orthorhombic InAl3As4 in Amm2 by PET-MAD-S 1.6 (machine-learned potential) => volume 24.2 A^3/atom
L12 Fe3Pt in Pm-3m by r2SCAN => density of states within about 0.2 eV of the Fermi energy 0.959 states/eV per atom, average electron speed at the Fermi level 3.085 10⁵ m/s, spin polarization near the Fermi level -78.79 %, maximum local spin moment 3.042 μB; vs measured: ordered moment = 2.7 μB (Cu3Au type, for Fe, 4.2 K, atomically ordered)
rock salt HfN in Fm-3m by PBE => volume 11.8 A^3/atom; vs measured: volume = 11.53 Å³/atom (diffraction)
monoclinic ZrNbRu2Si2 in Pm, -2% [100] uniaxial strain by PBE => density of states within about 0.4 eV of the Fermi energy 0.605 states/eV per atom, strain-induced change in total energy 4.179 meV/atom, applied uniaxial stress (σ > 0 for tension) -4.318 GPa
Cs2CuF4 in I4/mmm, on the lattice of Cs2AgF4 by PBEsol (remark: doubtful: the cells may be in different spin or electronic states, so their differences needn't come from the stated change) => density of states within about 0.2 eV of the Fermi energy 0.152 states/eV per atom
AlB3N4 in Imm2 by r2SCAN (remark: doubtful) => hole effective mass (harmonic mean over directions) 1.062 m₀
cubic TiSiO4 in F-43m by SevenNet-0+D3(BJ) (machine-learned potential) => formation energy -2.90 eV per atom
TlSe-type KInS2, at the lattice parameters of TlInS2 by WC => effective mass of electrons 0.29 m₀
monoclinic HfNb3Si4 in Pm by rev-vdW-DF2 => density of states within about 0.2 eV of the Fermi energy 0.546 states/eV per atom
cubic Ba in Fm-3m by AM05 => density of states within about 0.4 eV of the Fermi energy 1.723 states/eV per atom
In3V3N8 in P-6 by HSE06 => calculated E_g^dir 1.701 eV
orthorhombic Ti2Mo2CN in Cmmm by rSCAN => density of states within about 0.2 eV of the Fermi energy 0.680 states/eV per atom
Ga2NP in P3m1, P3m1 order with 12% unlike pairs by PET-OMat-S (machine-learned potential) => energy relative to the P3m1 ordering with 25% unlike pairs -10.58 meV/atom
rhombohedral Zn2Hg6SeSTe6 in R3m by PBEsol => formation energy -0.21 eV per atom
fluorite CdF2 in Fm-3m, at the lattice parameters of CaF2 by r2SCAN => mean nearest-neighbor separation 2.355 angstrom, average of the 8 shortest interatomic distances from the Cd site 2.355 angstrom
monoclinic Y2HfTiO7 in Cm, (100) plane strained biaxially by +0.5% by PBEsol => calculated E_g^dir 4.316 eV